Computed values

BeCdZn₂Se₄ in R3m, no. 160
functional: WC
remark: doubtful: it includes the strain energy of another functional's geometry
energy of formation: -0.6 eV/atom

LaNi₂Ga in R3̄m, no. 166
functional: vdW-DF2
volume: 20 Å³/atom

Zr₆WPt in I4/mmm, no. 139, under an applied pressure of 1.5 GPa
functional: DFT-r2SCAN
change in volume: -1.254 %

MgAgInSn in P3m1, no. 156
functional: DFT (LDA)
volume: 23 Å³/atom

La₂Co₂RhNi in C2/m, no. 12
functional: HSE12s
remark: doubtful: it relaxed to a cell whose proportions differ from the given one's by over 8%
density of states within about 0.4 eV of the Fermi level: 0.479 states/eV per atom
spin polarisation near the Fermi level: 12.31 %
largest spin moment on one atom: 2.372 μB

XeF2 in I4/mmm, at 2 GPa
functional: r²SCAN+D3(BJ)
computed band gap: 2.9 eV

WC-type TaC in P-6m2, +2.25% shear strain between [11-20] and [1-100]
functional: PET-OMat-S (machine-learned potential)
lowest optical phonon at the zone centre (negative if imaginary): 412.4 cm⁻¹

ScAuGe in P6₃mc, no. 186, +1% [112̄0] uniaxial strain
functional: DFT-PBEsol
volume: 18 Å³/atom
experiment: unstrained ScAuGe (P63mc): volume = 18.34 Å³/atom (diffraction)

TeS₂ in P3̄m1, no. 164
functional: r²SCAN+D3(BJ)
volume: 24 Å³/atom

SnTiSi2O7 in C2
functional: DFT-r2SCAN
lowest optical phonon at the zone centre (negative if imaginary): 15.14 cm⁻¹
mean electronic relative permittivity: 4.991
long-wavelength refractive index (mean over directions): 2.234

Cu₂CdGeSSe₃ in Cm, no. 8
functional: DFT-PBEsol
shear modulus (Hill average): 25.40 GPa
Young's modulus (Hill average): 67.89 GPa
Poisson's ratio (Hill average): 0.337
longitudinal speed of sound in a polycrystal: 4.313 km/s
transverse speed of sound in a polycrystal: 2.140 km/s
elastic Debye temperature: 256.2 K

Ga₄GeBi₂Se in I4̄2m, no. 121
functional: r²SCAN+rVV10+SOC
energy of formation: -0.1 eV/atom

Sc₂SiTe in R3̄m, no. 166
functional: PET-OMat-S (machine-learned potential)
lowest optical phonon at the zone centre (negative if imaginary): 132.6 cm⁻¹

CsBiTe₂ in R3̄m, no. 166
functional: DFT-r2SCAN
lowest optical phonon at the zone centre (negative if imaginary): 40.63 cm⁻¹

Sr₂IrSnN₂ in Pmmm, no. 47
functional: DFT-PBEsol
volume: 19 Å³/atom

In₃GaAsP₃ in Pm, no. 6
functional: DFT-HSE06
highest zone-centre vibration of the computed cell: 351.1 cm⁻¹
energy of mixing from In3GaP4 and In3GaAs4 in the Pmm2 structure: 4.282 meV/atom